With B3LYP, we obtain for triclinic Li₂HAsS₄ (P1) a calculated smallest direct gap of 3.503 eV. Calculations on tetragonal ordered Cs₁.₅Rb₀.₅S (P4̄m2) with HSE yield a calculated smallest direct gap of 2.839 eV and a hole mass (harmonic mean over directions) of 2.127 m_e. Calculations on triclinic C₆H₁₆Al₂Cl₄N₂ (P1̄) (+0.5% uniaxial strain along [010]) with MS1 yield a calculated smallest direct gap of 6.654 eV. With CAM-B3LYP, we obtain for monoclinic HgMg₂Se₂Te (Cm) a calculated smallest direct gap of 4.545 eV. Calculations on monoclinic Ca₅B₃O₉F (Cm) with GGA-PBEsol yield a calculated smallest direct gap of 4.258 eV. With B3PW91, we obtain for monoclinic U₂Cs₂O₇ (C2/m) (+0.75% biaxial strain in the (001) plane) a calculated smallest direct gap of 3.746 eV. With SCC-DFTB+LJ (tight binding), we obtain for C16H8N2 (P-1) (at 2 GPa) a calculated smallest direct gap of 1.998 eV. Calculations on orthorhombic ordered Cu₂ZnSi₀.₅Ge₀.₅S₄ (Amm2) with HSE12s yield a calculated smallest direct gap of 2.128 eV. Calculations on α-FeBiO₃ (+6.75% shear strain between [1-100] and [0001]) with HSE yield a calculated smallest direct gap of 3.391 eV and a largest spin moment on one atom of 4.114 μB. In experiments on unstrained FeBiO3 (R3c), the ordered moment is 3.75 μB (for Fe). With TM, we obtain for tetragonal CuLiPb₂S₂F₂ (P4̄m2) a calculated smallest direct gap of 1.195 eV. Calculations on orthorhombic TiHfMgO₅ (Cmc2₁) (+0.8% biaxial strain in the (001) plane) with GGA-PBEsol yield a calculated smallest direct gap of 3.289 eV. Calculations on Cs3Na3Sb2 (P3m1) with PBE0 yield a calculated smallest direct gap of 1.222 eV. With HSE, we obtain for monoclinic ordered In₀.₃₇₅Ga₀.₁₂₅Al₀.₅Sb₀.₁₂₅As₀.₈₇₅ (Pm) (+3.6% biaxial strain in the (100) plane, other dimensions held) a calculated smallest direct gap of 0.521 eV, an energy relative to the unstrained cell of 28.89 meV/atom and a mean in-plane stress, positive in tension of 4.713 GPa. With HSE, we obtain for In3GaP3Sb (Cm) (+3% uniaxial strain along [010], other dimensions held) a calculated smallest direct gap of 0.325 eV. With GGA-PBEsol, we obtain for tetragonal Fr₂AsOF₅ (I4mm) (at 3 GPa) a calculated smallest direct gap of 3.100 eV. With HSE, we obtain for cristobalite-type GeO₂ (P4₁2₁2) (+1.6% biaxial strain in the (100) plane) a calculated smallest direct gap of 5.535 eV, a hole mass (harmonic mean over directions) of 2.835 m_e, an energy relative to the unstrained cell of 0.889 meV/atom and a mean in-plane stress, positive in tension of 0.796 GPa. Experiment gives unstrained GeO2 (rutile, P42/mnm) a band gap of 4.68 eV (10 K, optical absorption). With r²SCAN, we obtain for triclinic Cu₄P₃Se₄ (P1̄) a calculated smallest direct gap of 1.269 eV. Calculations on monoclinic C₃H₅AuClN (P2₁/m) with HLE17 yield a calculated smallest direct gap of 4.361 eV. Calculations on B7P3As2Sb2 (R3m) with ωB97X (remark: doubtful: the k-mesh, or the interpolation on it, may be too coarse) yield a calculated smallest direct gap of 10.89 eV. Calculations on monoclinic TiHf₂SiO₈ (P2/m) (at 9 GPa) with SCAN0 yield a calculated smallest direct gap of 5.037 eV. Calculations on rhombohedral ordered In₀.₅Ga₀.₅N (R3̄m) with r²SCAN-L yield a calculated smallest direct gap of 0.889 eV. In experiments on In0.5Ga0.5N (alloy, wurtzite, P63mc), the band gap is 1.75 eV (film, 295 K, optical absorption). With HSE, we obtain for monoclinic Bi₃SbO₂S₄ (Cm) (at 1.5 GPa) a calculated smallest direct gap of 1.973 eV. Calculations on orthorhombic ordered Mg₀.₇₅Zn₀.₂₅O (Pmmm) (-1% biaxial strain in the (100) plane) with rSCAN yield a calculated smallest direct gap of 4.497 eV. Calculations on K2CdPb (Cmcm) with HSE yield a calculated smallest direct gap of 0.451 eV.